Calculated properties

Compound, Space group, Case, measured, Functional, Result
orthorhombic Pt3TiSc2, Immm, (110) slab, -, DFT (r2SCAN), surface energy γ 1.60 J m⁻²
orthorhombic NiNdSi2, Cmcm, "(001) slab, no spin", -, DFT (r2SCAN), surface energy γ 1.43 J m⁻²
defect chalcopyrite Ga2CdTe4, -, -, -, hybrid DFT (HSE06), computed bandgap 2.02 eV
orthorhombic PbHg5, Pmmn, "wavelength: 532, thickness: 10", -, DFT (PBEsol), "colour coordinate b* 0.0; C*ab 1; total solar absorptance of a smooth, flat surface 23 %; daylight transmittance at a film thickness of 10 nm 18 %; hyperbolic bandwidth 0.00 eV; reflectance contrast between polarisations at 532 nm 2 points"
Sc4N3, R-3m, -, -, DFT (r2SCAN), cell volume per atom 13.4 Å³/atom
orthorhombic Ag2S3, Fdd2, (131) slab, -, DFT (r2SCAN), surface energy γ 0.24 J m⁻²
orthorhombic CoY3O6, Cmc2_1, -, -, DFT (r2SCAN), computed bandgap 0.98 eV
orthorhombic CdMg2SeS2, Cmc2_1, -, -, "strained cells' levels (r2SCAN, without spin-orbit coupling)", deformation potential constant for holes 1.6 eV
hexagonal InGaO3, P63/mmc, (21-30) surface, -, DFT (r2SCAN), surface energy γ 1.36 J m⁻²
orthorhombic Pb2TlSe3, Immm, -, -, r2SCAN+rVV10, shear modulus G 19 GPa; Young's modulus (Y) 50 GPa
scheelite-type VYO4, I4_1/a, -, "bulk modulus = 138 GPa (powder, high-pressure XRD)", DFT (r2SCAN), K0 155 GPa
monoclinic InMg2AgS4, Cm, -, -, phonons at Γ and the response to a field (r2SCAN), DC dielectric constant specified in the AMSET settings 8.2; effective energy of the polar optical phonons 33 meV